DFT results

formula; symmetry; system; theory; remark; result; observed
fluorite-type SrCl2; Fm-3m; +2% biaxial strain in the (001) plane; PBE; -; cell volume per atom 30.0 Å³ per atom; unstrained SrCl2 (Fm-3m): volume 28.23 Å³/atom (diffraction)
Mg3MnNi2 intermetallic; Fd-3m, no. 227; -; PBE; -; a 11.45 Å; a = 11.56 Å (Ti2Ni type, powder, X-ray and neutron diffraction)
WSeTe; -; sheet, +6% uniaxial strain along a shortest lattice vector; PBE; -; "energy relative to the unstrained structure 23.75 meV per atom; uniaxial stress (tension positive) 3.836 N/m"; -
FeSrNO2; P4/mmm, no. 123; -2% biaxial strain in the (001) plane; PBE; -; magnetic moment 0.43 Bohr magnetons per atom; -
Sb3O7F; Cmmm; -; PW91; -; cell volume per atom 13.2 Å³ per atom; -
Sc2SeTe2; -; 2D form, +2% uniaxial strain in its plane, at right angles to a shortest lattice vector; optB88-vdW; doubtful; electron effective mass 0.57 m_0; -
AlCu; R-3m; +1% biaxial strain in the (10-10) plane, other dimensions held; EAM (force field); -; "energy relative to the unstrained structure 3.127 meV per atom; mean in-plane stress (negative in compression) 3.656 GPa"; -
B2 cobalt aluminide; -; -; PBEsol; -; "electronic density of states near the Fermi level (within about 0.2 eV) 0.418 states/eV per atom; mean Fermi velocity ⟨vF⟩ 3.232 10⁵ m/s"; -
BaZnFeH6 (barium zinc iron hydride); F-43m, no. 216; -; SevenNet-0 (machine-learned potential); without LO-TO splitting; highest-frequency Γ mode without LO–TO splitting 1639 1/cm; -
W2B; I4/mcm; -; LDA; -; electronic density of states near the Fermi level (within about 0.2 eV) 0.572 states/eV per atom; -
ordered Si0.5Ge0.5; Amm2, no. 38; +2.4% biaxial strain in the (100) plane; r2SCAN; -; frequency of the lowest Γ-point optical mode (negative values denote imaginary frequencies) 85.38 1/cm; -
Ge4SSe2Te; Pm; Pm order with 22% unlike pairs; rev-vdW-DF2; -; "a 4.474 Å; b 3.914 Å; c-axis length 11.03 Å; calculated density 5.232 g cm⁻³; average nearest-neighbor distance 2.560 Å"; -